Computed values

r²SCAN gives Lu2C3N6 (R32, #155) (remark: without LO-TO splitting) a maximum zone-center phonon frequency (no LO-TO splitting) of 2093 cm-1. Experiment gives Lu2C3N6 (R-3c) a highest zone-centre phonon of 2080 cm⁻¹ (infrared).
DD-PBE0+SOC predicts that Sr2AsI (R-3m) (+3% uniaxial strain along [1-100]) has a calculated direct band gap of 2.622 eV.
PET-MAD-S 1.6 (machine-learned potential) predicts that the Ti-Ta-W-Mo compound TiTaW2Mo4 (R-3m, #166) has an atomic volume of 16 Å^3/atom.
r²SCAN predicts that scandium zinc rhodium oxide (ScZnRhO4) (Imma, #74) (remark: without LO-TO splitting) has a maximum zone-center phonon frequency (no LO-TO splitting) of 648 cm-1.